{"formula": "hexagonal MgSc2SnO6", "sg": "P-6m2", "xc": "r²SCAN0", "computed min. direct gap [eV]": 3.562}
{"formula": "monoclinic IrAuS4", "sg": "P2/m", "case": "+0.75% biaxial strain in the (001) plane", "xc": "TASK", "computed min. direct gap [eV]": 1.132}
{"formula": "monoclinic PbCd2ZnSe4", "sg": "Cm", "case": "+0.8% biaxial strain in the (010) plane", "xc": "DFT-PBEsol", "remark": "doubtful: the gap is so narrow that the bands may be crossed or inverted", "computed min. direct gap [eV]": 0.916}
{"formula": "trigonal In2Al4P5Sb", "sg": "P3m1", "xc": "hybrid DFT (HSE06)", "computed min. direct gap [eV]": 1.344}
{"formula": "monoclinic Hf2ZrTiO8", "sg": "C2/m", "xc": "optB88-vdW", "computed min. direct gap [eV]": 2.529}
{"formula": "monoclinic indium digermanate", "xc": "PBE0", "computed min. direct gap [eV]": 4.532, "measured": "band gap 4.43 eV"}
{"formula": "orthorhombic PbO (plumbous oxide)", "sg": "Amm2", "xc": "hybrid DFT (HSE06)", "computed min. direct gap [eV]": 3.039, "measured": "PbO (P4/nmm): smallest direct gap 2.84 eV (300 K, optical absorption)"}
{"formula": "cubic NaPb4Ta3O12", "sg": "Im-3m", "xc": "MN12-SX", "computed min. direct gap [eV]": 3.628}
{"formula": "C5H5NO3S", "sg": "P21/c", "case": "at 2 GPa", "xc": "DD-RSH-CAM", "computed min. direct gap [eV]": 5.860}
{"formula": "orthorhombic InGaPSb", "sg": "P2221", "xc": "PBE0-1/3", "computed min. direct gap [eV]": 1.541}
{"formula": "monoclinic Mg2Zn2TeS3", "sg": "Cm", "xc": "rMS-RPBEl", "computed min. direct gap [eV]": 1.918}
{"formula": "Si2N2O", "sg": "Cmc21", "xc": "LAK", "computed min. direct gap [eV]": 5.591}
{"formula": "orthorhombic Mo3WTe8", "sg": "Imm2", "case": "-0.8% uniaxial strain along [100]", "xc": "rev-vdW-DF2", "computed min. direct gap [eV]": 0.902}
{"formula": "orthorhombic Sr2HgAsSb", "sg": "Cmc21", "case": "-0.5% biaxial strain in the (001) plane", "xc": "evGW0@r²SCAN", "computed min. direct gap [eV]": 0.364}
{"formula": "cubic CuInC4N4", "sg": "P-43m", "xc": "hybrid DFT (HSE06)", "computed min. direct gap [eV]": 4.709}
{"formula": "monoclinic B2S2O9", "sg": "C2", "xc": "DFT (r2SCAN)", "computed min. direct gap [eV]": 8.030}